DFT results

Task: estimate the LAK result for ordered Ta0.5Nb0.5 (space group Pm-3m) (external pressure of 4 GPa).
Answer: volume 19 Å³/atom

Measurements on NiSi (Pnma) find a formation enthalpy of -86.3 kJ/mol.
Task: estimate the GGA-PBE result for B2 nickel monosilicide.
Answer: formation energy -0.3 eV/atom